DFT results

[DFT-HSE06] CuPd3O4 [Pmna], temperature: 300: Γ_4ph/Γ_total of heat-carrying modes (300 K, BTE, HSE06) = 6.7 %, phonon MFP at 50% of cumulative κL at 300 K from the HSE06 Boltzmann transport equation = 212.2 nm
[DFT-r2SCAN] Sc6WO12 [R-3]: static relative permittivity = 30.3
[DFT-HSE06] Cs2I3O8(IO3) [P2_1, No. 4], temperature: 300: κL along the highest-κL direction (BTE, HSE06, 300 K) = 0.74 W m⁻¹ K⁻¹, average lattice thermal conductivity without isotope scattering at 300 K from the Boltzmann transport equation using HSE06 = 0.56 W m⁻¹ K⁻¹, Γ_4ph/Γ_total of heat-carrying modes (300 K, BTE, HSE06) = 15.8 %, phonon MFP at 50% of cumulative κL at 300 K from the HSE06 Boltzmann transport equation = 5.2 nm, lattice thermal conductivity κa at 300 K (Boltzmann transport, HSE06 hybrid functional) = 0.71 W m⁻¹ K⁻¹, lattice thermal conductivity along the b axis at 300 K from the Boltzmann transport equation with HSE06 = 0.45 W m⁻¹ K⁻¹
[Boltzmann equation in r²SCAN+U] FeAlTiO5 [Cmc2_1, No. 36]: proportion of κ_lat due to intermode phonon tunnelling at 300 K (Boltzmann transport, r²SCAN+U) = 6.44 %, mean relative phonon linewidth at 300 K (BTE, r2SCAN+U) = 2.60 %
[DFT-r2SCAN] YGeSiH4BrF2 [P2/m]: G-modulus = 8 GPa, elastic modulus (E) = 20 GPa
[DFT-r2SCAN] LiGd3W3SiO16 [P-4, No. 81]: lowest optic-mode frequency ω_opt,min = -106 1/cm
[r²SCAN+U] IrMoO4 [Cmmm, No. 65]: mass density = 8.81 g/cm³, energy above the lowest-energy combination of other phases = 10 meV per atom, N(EF) = 0.15 per eV per atom
[HSE06 with independent particles] IrGaSi6 [R-3, No. 148], wavelength: 193: optical absorption coefficient at 193 nm (HSE06 bands) = 188.82 per μm, ion-clamped IPA dielectric constant computed on HSE06 bands = 19.27
[DFT-r2SCAN] NiMn5N5 [C2/m, No. 12]: mass density = 6.34 g/cm³, energy above the lowest-energy combination of other phases = 50 meV per atom, cohesive energy per atom = 4.55 eV/atom, N(EF) = 0.20 per eV per atom
[DFT-HSE06] beta-GaO(OH): calculated direct band gap = 5.16 eV [experimental value: GaO(OH) (Pnma): band gap 4.9 eV (nanostructure, UV-vis absorption)]
[r²SCAN with the gap of G₀W₀@r²SCAN, with independent particles] Nd2Cd6S9 [P-31m, No. 162], gap: G0W0, wavelength: 193, period: 100, width: 30, height: 150: 193 nm refractive index (RI) of the film = 2.34, extinction coefficient k of the film at 193 nm = 1.21
[DFT-r2SCAN] zinc-blende GeSi [F-43m]: mass density = 3.92 g/cm³, energy above the lowest-energy combination of other phases = 14 meV per atom, cohesive energy per atom = 4.26 eV/atom
[Boltzmann equation in the hybrid HSE06] Mg2ZnV2O8 [P2_1, No. 4]: relative coherence contribution to the lattice thermal conductivity at 300 K (HSE06) = 20 %, max/min LTC anisotropy at 300 K (DFT-HSE06 + BTE) = 1.71, lattice contribution to the thermal conductivity at 300 K, minimized over direction (Boltzmann equation, HSE06 hybrid functional) = 1.74 W m⁻¹ K⁻¹, HSE06 average phonon linewidth-to-frequency ratio at 300 K = 3.1 %, average κL at 300 K (HSE06, BTE) = 2.29 W m⁻¹ K⁻¹
[DFT-r2SCAN] Tl2CuBrCl2 [Cmmm]: calculated energy gap = 0.99 eV
[DFT-HSE06] AgBiS2 [Pnma, No. 62]: calculated direct band gap = 2.10 eV, calculated band gap with SOC = 1.55 eV [experimental value: AgBiS2 (phase not stated): band gap 0.9 eV (reflectivity)]
[Meep, on r²SCAN with the gap of HSE06] Ca2Al3C4 [R-3m, No. 166]: wire-grid polarizer extinction ratio at 193 nm = 34.7 dB, wire grid polarizer transmission (193 nm) = 23 %